Computed values

Crystal & Symmetry & System & observed & Functional & Remark & Result \\
\hline
PbCaFeTaO6 & F-43m, No. 216 & - & - & DFT-PBE & - & D_calc 8.058 g/cm3 \\
GeSi3 & P2/m & +1% uniaxial strain along [100] & Si0.75Ge0.25 (diamond-type random alloy, Fd-3m): highest zone-centre phonon 502 cm⁻¹ (film, 300 K, Raman scattering) & Tersoff (force field) & without LO-TO splitting & ω_max(Γ) 524 1/cm \\
CrPtO2 & C2/m, No. 12 & -1% biaxial strain in the (010) plane & - & CHGNet 0.3.0 (machine-learned potential) & - & volume per atom 12 Å³/atom \\
HfPtS4 & P2/m & - & - & PBE+D3(BJ) & - & enthalpy of formation -1.0 eV atom⁻¹ \\
ZrVSe4 & Pc, No. 7 & - & - & DFT-HSE06 & - & magnetization M 0.2 Bohr magnetons per atom \\
Sr2ZrSnO6 & P4/mmm, No. 123 & at 6 GPa & - & DFT-PBEsol & - & volume per atom 13 Å³/atom \\
MnCo3 & R-3m, No. 166 & -1.5% biaxial strain in the (0001) plane & unstrained Co0.75Mn0.25 (alloy, Fm-3m): saturation moment per atom 0.5 μB (magnetisation) & DFT-r2SCAN & - & magnetization M 2.2 Bohr magnetons per atom \\
ScCu2InO4 & P2/m, No. 10 & - & - & DFT-PBE & - & bulk modulus B 126 GPa \\
ordered Ta0.5Nb0.5C & P-6, No. 174 & - & - & PET-OMAD-S (machine-learned potential) & - & volume per atom 12 Å³/atom \\
HfMoN2 & P-6m2, No. 187 & - & - & DFT-PBEsol & - & N(E) within ~0.2 eV of EF 0.272 states/eV per atom; Fermi velocity averaged over the Fermi surface 2.486 10⁵ m/s \\
B2 CoFe & Pm-3m & at 3 GPa & - & MEAM (force field) & without LO-TO splitting & ω_max(Γ) 294 1/cm \\
Ti2VS2Se4 & P3m1 & -0.75% uniaxial strain along [1-100] & - & DFT (LDA) & - & magnetization M 0.1 Bohr magnetons per atom \\
GeS (germanium monosulfide) & - & sheet & - & DFT-PBE & - & CBM depth below vacuum 3.2 eV \\
Na3LiS4 & P-6m2 & -3% uniaxial strain along [0001], other dimensions held & - & DFT-PBEsol & without LO-TO splitting & ω_max(Γ) 472 1/cm \\
Li3Zn & Fm-3m, No. 225 & - & - & DFT-PBEsol & - & enthalpy of formation -0.1 eV atom⁻¹ \\
Na2LiFeF6 & P-3m1, No. 164 & - & - & HSEsol & - & computed bandgap energy 4.8 eV \\
TaRuCN & R3m, No. 160 & - & - & SevenNet-l3i5 (machine-learned potential) & - & enthalpy of formation -0.2 eV atom⁻¹ \\
ordered PbS0.25Se0.25Te0.5 & Pmm2, No. 25 & +1.6% biaxial strain in the (001) plane & - & DFT-PBE & doubtful: the result may have an error that comes from the set-up or the analysis & CBM effective mass 0.17 m0 \\
ordered AlTe0.5Se0.5 & - & sheet & - & HSE06@PBE & doubtful & CBM depth below vacuum 3.4 eV \\
Ti2NbN2 & R3m, No. 160 & - & - & DFT (LDA) & - & computed bandgap energy 0.0 eV \\
wurtzite lithium bromide & P6_3mc, No. 186 & - & LiBr (Fm-3m): volume 20.81 Å³/atom (diffraction) & DFT-PBE & - & volume per atom 26 Å³/atom \\
In3GaAl2N6 & Cm, No. 8 & - & - & MACE-MPA-0 (machine-learned potential) & - & volume per atom 13 Å³/atom \\
CuP2 (copper diphosphide) & P2_1/c, No. 14 & +2.25% shear strain between [010] and [001] & - & DFT-PBE & doubtful & hole effective mass mh* harmonically averaged over directions 0.414 m0 \\
AsSbCl3I3 & P3, No. 143 & - & - & PBE+D3(BJ) & - & softest optical mode frequency at q = 0 (negative if unstable) 47.15 1/cm; average electronic part of the relative permittivity 5.371; zero-frequency electronic refractive index (directional average) 2.318; linear birefringence (e-ray index minus o-ray index) -0.426 \\
Cd2HgF6 & P-3m1, No. 164 & +1.5% biaxial strain in the (0001) plane & - & HSE06@PBE & - & computed bandgap energy 4.0 eV \\
GaTe (gallium telluride) & F-43m, No. 216 & - & GaTe (C2/m): formation enthalpy -78.8 kJ/mol, or -0.40835 eV/atom (298 K, calorimetry) & DFT-r2SCAN & doubtful: it includes the strain energy of another functional's geometry & enthalpy of formation 0.0 eV atom⁻¹ \\
TaNb3V2N6 & P3m1 & +0.75% biaxial strain in the (0001) plane & - & DFT-PBEsol & - & N(E) within ~0.4 eV of EF 0.183 states/eV per atom \\
NaCl-type silver chloride & - & +1.5% shear strain between [001] and [110] & unstrained AgCl (Fm-3m): highest zone-centre phonon 105 cm⁻¹ (290 K, far-infrared reflection) & DFT-PBEsol & without LO-TO splitting & ω_max(Γ) 120 1/cm \\
L12 Cu3Ag & Pm-3m & +1% biaxial strain in the (001) plane & - & PET-OMat-S (machine-learned potential) & without LO-TO splitting & ω_max(Γ) 216 1/cm \\
ordered Sn0.25Si0.75 & P3m1, No. 156 & - & - & DFT (LDA) & - & bulk modulus B 78 GPa \\
WMoCSi & P3m1, No. 156 & - & - & DFT-PBE & - & bulk modulus B 271 GPa \\
FePtPdNi & P2/m, No. 10 & +4.5% uniaxial strain along [100], other dimensions held & - & DFT (LDA) & - & N(E) within ~0.2 eV of EF 1.183 states/eV per atom; Fermi velocity averaged over the Fermi surface 2.820 10⁵ m/s; spin polarization near the Fermi level -61.38 %; maximum local spin moment 2.957 μ_B \\